formula; space group; case; method; remark; result; lab value
CsZn2As2; I4/mmm, no. 139; -; r2SCAN; -; "density 5.35 g/cm³; energy above competing phases 18 meV/atom; cohesive energy 2.31 eV/atom; states at Fermi level 0.27 per eV per atom"; -
TiTaO4; P21/c, no. 14; -; r2SCAN+U; -; "density 7.09 g/cm³; energy above competing phases 9 meV/atom"; -
CuGe2Si4As3; Imm2, no. 44; -; HSE06; -; calculated band gap 0.0 eV; -
FeGeO3F; Amm2, no. 38; temperature: 300, grain: 20; Boltzmann equation in r2SCAN+U; -; "mean width of the phonons, as a share of their frequency, at 300 K by the Boltzmann equation in r2SCAN+U 1.96 %; share of the lattice thermal conductivity that is tunnelling between modes at 300 K by the Boltzmann equation in r2SCAN+U 2.78 %"; -
Cu2TiSe3; C222, no. 21; temperature: 600, bands: hse06, carriers: holes, doping: 19; AMSET without the carriers' screening of phonons (r2SCAN's bands fitted to HSE06's, with spin-orbit coupling); -; "mobility of holes at 600 K by AMSET 6 cm²/(V s); mobility of holes at 600 K by AMSET along the second-best axis 5 cm²/(V s); share of polar phonons in the pure crystal's scattering of holes at 600 K 92 %; rate at which polar phonons scatter holes in the pure crystal at 600 K 115.8 per ps; mobility with 10¹⁹ holes per cm³ at 600 K by AMSET 4 cm²/(V s); conductivity with 10¹⁹ holes per cm³ at 600 K by AMSET 6 S/cm"; -
trigonal yttrium oxyfluoride; -; -; r2SCAN+rVV10; -; volume 13 Å³ per atom; volume = 13.10 Å³/atom (diffraction)
NaNi2O4; P21/m, no. 11; temperature: 300; Boltzmann equation in the hybrid HSE06; -; "mean width of the phonons, as a share of their frequency, at 300 K by the Boltzmann equation in HSE06 1.16 %; share of the lattice thermal conductivity that is tunnelling between modes at 300 K by the Boltzmann equation in HSE06 3.33 %"; -
CuScO3; R3c, no. 161; -; r2SCAN+U; -; formation energy -2.2 eV per atom; -
LiBe3Al4B4; P-43m, no. 215; -; r2SCAN; -; formation energy -0.1 eV per atom; -
LiErMgWN4; Pc, no. 7; -; r2SCAN; without LO-TO splitting; highest zone-center phonon 889 cm⁻¹; -
(211)-oriented Ca8Pd7Ag surface; Pm-3m, no. 221; -; PBEsol; -; work function 2.9 eV; -
ErNi2P2; I4/mmm, no. 139; -; r2SCAN; -; "phonon-limited resistivity at 300 K along the best direction in r2SCAN 13.21 μΩ cm; ratio of the highest to the lowest resistivity by direction in r2SCAN 1.51; phonon-limited resistivity at 77 K by Ziman's formula in r2SCAN 2.24 μΩ cm; rise of the phonon-limited resistivity with temperature at 300 K in r2SCAN 0.381 % per K; Drude lifetime of the electrons at 300 K in r2SCAN 15.7 fs; plasma energy in r2SCAN 4.28 eV"; -
BaGaC3; P6/mmm, no. 191; -; r2SCAN; -; "density 4.82 g/cm³; energy above competing phases -23 meV/atom; cohesive energy 5.84 eV/atom; states at Fermi level 0.33 per eV per atom"; -
GaAs; P42/mnm; -; r2SCAN+rVV10; -; formation energy -0.3 eV per atom; GaAs (F-43m): formation enthalpy = -17 kcal/mol (298 K)
LiPd2; R-3m; spin-orbit: if heavy; r2SCAN; -; resistivity at 300 K of a square wire 8 nm wide in r2SCAN, with any correction for spin-orbit coupling 8.4 μΩ cm; -
Ca2In; Pnma; -; r2SCAN; -; bulk modulus 30 GPa; -